Computed values

formula & space group & case & experiment & functional & remark & result \\
\hline
rock-salt calcium telluride & Fm-3m, no. 225 & - & optical gap 4.1 eV & HSE06 & - & calculated band gap 2.3 eV \\
magnesite (MgCO3) & R-3c & - & a = 4.62, c = 14.99 Å (magnesite), density 3.04 g/cm³ (magnesite) & PBEsol & - & lattice constant a 4.648 Å; lattice constant c 14.88 Å; density 3.016 g/cm³; mean distance to the nearest neighbour 1.454 Å \\
InBN2 & P-4m2 & -0.5% biaxial strain in the (001) plane & - & PBEsol on HSE06 bands + spin-orbit coupling & - & electron mobility at 300 K (mean over directions) 698.2 cm²/(V s); electron mobility at 300 K (in the strained plane, on average) 696.1 cm²/(V s); electron mobility at 300 K (normal to the strained plane) 702.5 cm²/(V s); hole mobility at 300 K (mean over directions) 86.30 cm²/(V s); hole mobility at 300 K (in the strained plane, on average) 87.26 cm²/(V s); hole mobility at 300 K (normal to the strained plane) 84.38 cm²/(V s) \\
MgAl2O4 spinel & Fd-3m & -3% biaxial strain in the (001) plane & - & PBEsol & doubtful & hole mass (harmonic mean over directions) 1.967 m_e \\
silicon carbide & P3m1, no. 156 & +1.5% equibiaxial strain in (0001) & unstrained SiC (R3m): volume 10.36 Å³/atom (diffraction) & PBE & - & volume 11 Å³ per atom \\
KO & P63/mmc & - & - & PBEsol & - & elastic constant C33 31.62 GPa; elastic constant C44 18.54 GPa; Poisson's ratio (Hill average) 0.281; longitudinal speed of sound in a polycrystal 4.541 km/s; transverse speed of sound in a polycrystal 2.506 km/s; elastic Debye temperature 319.1 K \\
epsilon-tantalum nitride & P-62m, no. 189 & - & - & r²SCAN & - & density of states within about 0.2 eV of the Fermi level 0.085 states/eV per atom; Drude plasma energy (mean over directions) 3.252 eV; Drude plasma energy (in the basal plane) 3.266 eV; Drude plasma energy (along c) 3.224 eV; resistivity times mean free path, ρλ (mean over directions) 36.08 10⁻¹⁶ Ω m²; resistivity times mean free path, ρλ (in the basal plane) 34.67 10⁻¹⁶ Ω m² \\
AlCu & R-3m & - & - & PBEsol & - & bulk modulus 120 GPa \\